First-principles data

When Rb2CdHgF6 (space group Fm-3m) is calculated with DFT-PBE, the E_f is -2.20 eV atom⁻¹.
We ran RPBE on Mg-site In in MnMgTe2 (space group No. 115) (sublattice concentration 1/8) (remark: doubtful: it includes the strain energy of another functional's geometry) and found that its energy of substitution is 1.54 eV.
We ran DFT-PBEsol on a neutral Ge vacancy in ordered Ge0.25Si0.75O2 (space group No. 10) (48 atoms per supercell, pure elements as reference) and found that its formation energy E_f is 10.95 eV.
When MgCd4O5 (space group Cm) is calculated with DFT-PBEsol, the mean separation ⟨d⟩ between cadmium and its 4 closest neighbors is 2.186 angstrom.
When Mo3Ti3C4Si2 (space group No. 156) is calculated with PET-OMAD-S (machine-learned potential), the C44 is 164.0 GPa.
We ran DFT-PBEsol on the (11-20) surface of gray As (space group R-3m) (17.1 Å film) (remark: doubtful: it includes the strain energy of another functional's geometry) and found that its specific surface energy is 0.82 J/m2.
When B2 ruthenium aluminide (space group No. 221) is calculated with DFT-PBE, the volume per atom is 13.5 Å^3/atom. When it is measured, the volume is 13.39 Å³/atom (diffraction).
We ran DFT-PBE on the (001) face of RuTiSi (space group No. 62) (7.2 Å thick layer) and found that its specific surface energy is 2.41 J/m2.
When a neutral Cl vacancy in ordered Zr0.5Ti0.5Br1.5Cl1.5 (space group No. 157) (24-atom host supercell) is calculated with DFT (LDA), the near-Fermi-level density of states (DOS, window half-width ≈ 0.4 eV) is 0.500 states/eV per atom, the spin polarization P close to the Fermi level is 54.16 %, the total magnetization of the cell is 1.92 μB and the highest spin magnetic moment among all atomic sites is 0.655 μB.
We ran DFT-PBEsol on the (110) face of cesium hexafluoronickelate(IV) (space group No. 225) (6.2 Å thick layer) and found that its IP is 7.34 eV.
We ran DFT-PBE on a neutral Sb-on-As antisite (site 1 of 2) in ordered InP0.25As0.5Sb0.25 (space group No. 156) (32 atoms per supercell, pure elements as reference) (remark: doubtful: it includes the strain energy of another functional's geometry) and found that its formation energy E_f is 0.54 eV.
We ran PET-OMat-S (machine-learned potential) on ordered Hf0.5Ti0.5VO4 (space group No. 21) (remark: doubtful: the cell and its end members may not have kept one structure) and found that its alloy formation enthalpy from the I-4m2 parent compounds TiVO4 and HfVO4 is 0.278 meV per atom.